How well do first-principles methods describe AgPO3 (P21/c)?

### Volume
| source | value | notes |
|---|---|---|
| experiment | 13.24 Å³/atom | 293 K, diffraction |
| r2SCAN | 13.15 Å³/atom | calculated |
| r2SCAN+rVV10 | 12.85 Å³/atom | calculated |